Computed values

Q: What does GGA-PBEsol give for the (11-20) surface of KCaCO3F in P-6m2 (10.2 Å film)?
A: The VBM depth below vacuum is 5.78 eV.

Q: What does GGA-PBEsol give for a 2D sheet of BiSbTe3?
A: The VBM depth below vacuum is 5.15 eV.

In the lab, the (110) surface of InP (F-43m) shows an ionisation energy of 5.85 eV ((110) face, photoemission).
Q: What does r²SCAN give for the (110) surface of zinc-blende InP in F-43m (10.5 Å film)?
A: The VBM depth below vacuum is 5.42 eV.

Q: What does GGA-PBE give for the YAgTe2 (100) surface in P-421m (d_slab = 10.4 Å)?
A: The VBM depth below vacuum is 5.12 eV.

Q: What does PBE+D3(BJ) give for a sheet of Zn2PBr in R3m (1 layer) (remark: doubtful)?
A: The VBM depth below vacuum is 4.08 eV.

Task: estimate the GGA-PBEsol result for the AlBN2 (11-20) surface in P3m1 (d_slab = 7.1 Å).
Answer: VBM depth below vacuum 5.03 eV

Task: estimate the LDA result for the (110) surface of Al3PN2 in Cmc21 (5.0 Å film).
Answer: VBM depth below vacuum 6.05 eV

Task: estimate the LDA result for the CsInTe3 (010) surface in P21/c (d_slab = 13.3 Å).
Answer: VBM depth below vacuum 4.35 eV

Task: estimate the HSE06 result for the (010) surface of SnSiO4 in Cmmm (6.4 Å film).
Answer: VBM depth below vacuum 8.72 eV

In experiments on SnO (P4/nmm), the ionisation energy is 4.65 eV (film, p-type, measured in air, photoelectron spectroscopy in air).
Q: What does r2SCAN+D3(BJ) give for a sheet of alpha-SnO in P4/nmm (3 layers)?
A: The VBM depth below vacuum is 4.40 eV.

Q: What does HSEsol give for the CdHgSSe (11-20) surface in R3m (d_slab = 6.4 Å)?
A: The VBM depth below vacuum is 6.18 eV.

Task: estimate the HSE06 result for a 2D sheet of PbZnO2 in P4mm (3L) (remark: doubtful).
Answer: VBM depth below vacuum 4.94 eV

Task: estimate the GGA-PBEsol result for the CaCdF4 (11-20) surface in R-3m (d_slab = 7.6 Å).
Answer: VBM depth below vacuum 7.00 eV

Q: What does GGA-PBE give for the (10-10) surface of GaF3 in R-3c (5.7 Å film)?
A: The VBM depth below vacuum is 9.73 eV.

Q: What does BLYP give for the zinc-blende SiGe (110) surface (hydrogen-terminated film, 4.0 Å thick)?
A: The VBM depth below vacuum is 4.92 eV.

Task: estimate the HSE06@PBE result for a 2D sheet of In2SeS in P-3m1 (3L) (remark: doubtful).
Answer: VBM depth below vacuum 6.01 eV

Q: What does GGA-PBEsol give for the BaPbSn2S4 (010) surface in C2/m (d_slab = 4.2 Å)?
A: The VBM depth below vacuum is 4.39 eV.

Q: What does GGA-PBE give for a 2D sheet of TiSnPtSe6 in Cm (1-layer-thick film)?
A: The VBM depth below vacuum is 5.30 eV.

Task: estimate the PBE+D3(BJ) result for the K2NiF4-type rubidium tetrachlorocadmate (100) surface (d_slab = 13.0 Å).
Answer: VBM depth below vacuum 6.20 eV

Q: What does GGA-PBE give for the (100) surface of Pb3Se2Te in Immm (4.5 Å film)?
A: The VBM depth below vacuum is 4.61 eV.

When CdS (P63mc) is measured, the ionisation energy is 7.21 eV.
Task: estimate the GGA-PBEsol result for the wurtzite cadmium sulphide (11-20) surface in P63mc (d_slab = 10.3 Å).
Answer: VBM depth below vacuum 6.06 eV

Q: What does HSE06 give for the (010) face of CrF2 (chromium(II) fluoride) in P21/c (d_slab = 4.6 Å)?
A: The VBM depth below vacuum is 6.49 eV.

Q: What does PBE+D3(BJ) give for the In2GaAl2As5 (11-20) surface in R3m (d_slab = 6.2 Å)?
A: The VBM depth below vacuum is 5.05 eV.

Q: What does LDA give for the Zn2AsBr (11-20) surface in R3m (d_slab = 6.1 Å)?
A: The VBM depth below vacuum is 5.59 eV.

Task: estimate the HSE06@PBE result for the w-boron nitride (10-10) surface (d_slab = 6.6 Å).
Answer: VBM depth below vacuum 6.53 eV

Q: What does GGA-PBE give for the (010) face of Ta2O5 (tantala) in Cmmm (d_slab = 19.4 Å)?
A: The VBM depth below vacuum is 5.53 eV.

Task: estimate the LDA result for a 2D sheet of InGaSe2 (remark: doubtful).
Answer: VBM depth below vacuum 6.21 eV

Q: What does TPSS give for the Al3P2As (010) surface in Imm2 (d_slab = 5.9 Å)?
A: The VBM depth below vacuum is 5.39 eV.

Q: What does r2SCAN+D3(BJ) give for a sheet of LaOI in P4/nmm (2 layers)?
A: The VBM depth below vacuum is 6.82 eV.

Q: What does PBE+D3(BJ) give for a 2D sheet of PtS2 (platinum disulfide) in P-3m1 (4L)?
A: The VBM depth below vacuum is 5.30 eV.

Task: estimate the GGA-PBEsol result for the scheelite-type rubidium pertechnetate (001) surface in I41/a (d_slab = 6.5 Å).
Answer: VBM depth below vacuum 7.43 eV

Q: What does GGA-PBEsol give for the beta-sodium aluminate (010) surface (d_slab = 7.1 Å)?
A: The VBM depth below vacuum is 5.73 eV.